DFT results

Hf1 S2 Se2 V1, nanosheet, +2% uniaxial strain along a shortest lattice vector by PW91 -> net magnetic moment 0.2 μB/atom
MnIr3 intermetallic (space group Cmcm), -1% biaxial strain in the (001) plane by PBEsol -> net magnetic moment 0.0 μB/atom
Heusler MnNi2Ge (space group Fm-3m), at 5 GPa by PBE -> net magnetic moment 1.0 μB/atom
NbCoCu intermetallic (space group Imma), -1.6% biaxial strain in the (001) plane by r2SCAN -> net magnetic moment 0.6 μB/atom
As2 Cr2 O8 Sr1 (space group P1) by r2SCAN -> net magnetic moment 0.6 μB/atom
strontium cobalt phosphide (SrCo2P3) (space group P21/c) by PBE -> net magnetic moment 0.1 μB/atom
Fe3CoPdNi intermetallic (space group Cm) by PBEsol -> net magnetic moment 1.7 μB/atom
Ba1 C1 Fe1 O2 (space group P4/mmm) by vdW-DF-C09 -> net magnetic moment 0.3 μB/atom
hafnium titanium chromium nitride (HfTiCr2N4) (space group P2/m) by PBEsol -> net magnetic moment 0.5 μB/atom
FeCoPdNi intermetallic (space group Pmmm) by PBE -> net magnetic moment 1.4 μB/atom; vs experiment: FeCoPdNi (alloy, Fm-3m): saturation moment per atom 1.453 μB (50 K, isothermal magnetization)
europium strontium zirconium oxide (EuSrZr2O6) (space group Cmmm) by PBE+U -> net magnetic moment 0.7 μB/atom
Pt2NiCu (space group P-6m2) by LDA (VWN) -> net magnetic moment 0.3 μB/atom